crystal  space group  system  theory  remark  result  lab value
Pd2AgSb  Fm-3m  -  r2SCAN+rVV10  -  E$_{form}$ -0.3 eV atom⁻¹  -
Cu$_2$InAlSe$_4$  No. 82  -  hybrid DFT (HSE06)  without LO-TO splitting  highest phonon wavenumber at q = 0 (without LO–TO splitting) 349 cm⁻¹  -
V$_2$Pd$_2$C  No. 166  -  DFT (PBEsol)  -  bulk modulus 215 GPa  -
EuAgSeF  No. 129  uniaxial strain ∥ [110]: +3%  PBEsol+U  -  theoretical band-gap energy 0.5 eV  unstrained EuAgSeF (P4/nmm): band gap = 2.11 eV (powder, diffuse reflectance spectroscopy)
YAlO3  R-3  -  r2SCAN+D3(BJ)-ATM  -  electron band mass 2.12 m_0  -
gamma-MoC  -  under biaxial strain of +2% in the (0001) plane, other dimensions fixed  HSE03  -  theoretical band-gap energy 0.0 eV  unstrained MoC (NaCl type, Fm-3m): band gap = 0 eV (a metal, no gap)
BaAcGaO$_4$  No. 107  -  DFT (PBEsol)  without LO-TO splitting  highest phonon wavenumber at q = 0 (without LO–TO splitting) 549 cm⁻¹  -
LT-ZrMo$_2$O$_8$  -  -  DFT (r2SCAN)  -  theoretical band-gap energy 3.6 eV  -
ZrNbGe$_2$Sb$_2$  No. 99  -1% (001) biaxial strain  hybrid DFT (HSE06)  -  average volume per atom 20 A^3/atom  -
ordered AlP$_{0.75}$As$_{0.25}$  No. 166  -  DFT (PBEsol)  -  theoretical band-gap energy 0.0 eV  -
VPt$_2$S$_6$  No. 12  in the SnPt$_2$S$_6$ lattice  DFT (LDA)  -  magnetic moment 0.1 μB/atom  -
ordered InAs$_{0.5}$Sb$_{0.5}$  No. 166  -  DFT (PBEsol)  -  density 7.069 g/cm³; average nearest-neighbor distance ⟨d$_{NN}$⟩ 2.878 angstrom; a 4.053 angstrom; c 21.12 angstrom; ⟨d$_{NN}$⟩ (In site, 6-fold coordination) 2.932 angstrom  -
Mg$_2$CdZnSe$_2$S$_2$  No. 38  -  MACE-MPA-0 (machine-learned potential)  -  bulk modulus 50 GPa  -
C40 CrSi$_2$  No. 180  -  hybrid DFT (HSE06)  -  lowest q = 0 optical phonon frequency ν$_{opt}$ (minus sign if imaginary) 220.4 cm⁻¹  -
BaSnF6  Cmme  -  SCAN+rVV10  -  theoretical band-gap energy 5.5 eV  -
Au$_4$Cu  No. 139  -  r2SCAN+D4+SOC  -  average volume per atom 16 A^3/atom  -